Calculated properties

With HSE06, we obtain for InIBr<sub>2</sub> in C2/m a theoretical least direct gap of 3.22 eV.

Calculations on LuZr<sub>2</sub>O<sub>5</sub>F in P3m1 with r²SCANh yield a theoretical least direct gap of 5.49 eV, a density of 7.42 g/cm³ and an energy above competing phases of 75 meV/atom.

Calculations on RaCaSn in P4/nmm with HSE06 yield a theoretical least direct gap of 0.69 eV.

With r²SCANh, we obtain for CaSiN<sub>2</sub> in I-42d a theoretical least direct gap of 5.48 eV and a density of 3.35 g/cm³. Experiment gives CaSiN2 (Pbca) an optical gap of 4.5 eV (at an unstated temperature, by diffuse reflectance).